Simulation summary

formula & symmetry & case & functional & remark & result & measured \\
\hline
tetragonal V2HF & P-4m2 & - & MACE-MPA-0 (machine-learned potential) & doubtful: it relaxed to a cell whose proportions differ from the given one's by over 8% & lowest q = 0 optical phonon frequency ν_opt (minus sign if imaginary) 124.6 cm^-1 & - \\
trigonal SnSi2C3 & P3m1 & -3% biaxial strain in the (0001) plane, other dimensions held & PBE & - & lowest q = 0 optical phonon frequency ν_opt (minus sign if imaginary) 117.5 cm^-1 & - \\
orthorhombic GeSi5 & Imm2 & at 2 GPa & Tersoff (force field) & - & lowest q = 0 optical phonon frequency ν_opt (minus sign if imaginary) 168.7 cm^-1 & - \\
tetragonal ordered PbS0.25Se0.75 & P4/mmm & -4.5% uniaxial strain along [001], other dimensions held & GFN1-xTB (tight binding) & - & lowest q = 0 optical phonon frequency ν_opt (minus sign if imaginary) -96.70 cm^-1 & - \\
wurtzite cuprous chloride & - & - & PET-OMat-S (machine-learned potential) & - & lowest q = 0 optical phonon frequency ν_opt (minus sign if imaginary) 33.83 cm^-1 & - \\
cubic cuprous telluride & - & - & PET-OMat-S (machine-learned potential) & - & lowest q = 0 optical phonon frequency ν_opt (minus sign if imaginary) 91.27 cm^-1 & - \\
tetragonal YInN2 & P4/mmm & - & PBEsol & - & lowest q = 0 optical phonon frequency ν_opt (minus sign if imaginary) 115.1 cm^-1 & - \\
orthorhombic MgSiP2 (magnesium silicon diphosphide) & Pna2_1 & - & PBEsol & - & lowest q = 0 optical phonon frequency ν_opt (minus sign if imaginary) 85.54 cm^-1; average high-frequency dielectric constant 8.830; directionally averaged long-wavelength refractive index 2.971 & MgSiP2 (I-42d): electronic permittivity 7.622 (single crystal, along c, ellipsometry) \\
trigonal ordered Ge0.25Si0.75 & P3m1 & - & GFN1-xTB (tight binding) & - & lowest q = 0 optical phonon frequency ν_opt (minus sign if imaginary) 76.74 cm^-1 & - \\
tetragonal ordered PbHf0.5Zr0.5O3 & P4/mmm & - & SevenNet-l3i5 (machine-learned potential) & - & lowest q = 0 optical phonon frequency ν_opt (minus sign if imaginary) -124.6 cm^-1 & - \\
wurtzite InN & P63mc & +0.75% biaxial strain in the (0001) plane & PBEsol & - & lowest q = 0 optical phonon frequency ν_opt (minus sign if imaginary) 85.32 cm^-1 & - \\
trigonal ordered In0.5Ga0.5P0.5Sb0.5 & P3m1 & -1.2% biaxial strain in the (0001) plane & MACE-MPA-0+D3(BJ) (machine-learned potential) & - & lowest q = 0 optical phonon frequency ν_opt (minus sign if imaginary) 51.04 cm^-1 & - \\
cubic Al3NiN & Pm-3m & - & SevenNet-l3i5 (machine-learned potential) & - & lowest q = 0 optical phonon frequency ν_opt (minus sign if imaginary) 83.14 cm^-1 & - \\
SrBi2O6 & P-31m & +3% uniaxial strain along [0001], other dimensions held & MACE-MPA-0 (machine-learned potential) & - & lowest q = 0 optical phonon frequency ν_opt (minus sign if imaginary) 76.98 cm^-1 & - \\
Mg3ZnO4 & Pm-3m & +0.5% uniaxial strain along [110] & PBE & - & lowest q = 0 optical phonon frequency ν_opt (minus sign if imaginary) 176.3 cm^-1; average high-frequency dielectric constant 3.731; directionally averaged long-wavelength refractive index 1.932 & - \\
K2TeCl3Br3 & R3m & - & PBEsol & - & lowest q = 0 optical phonon frequency ν_opt (minus sign if imaginary) -42.96 cm^-1 & - \\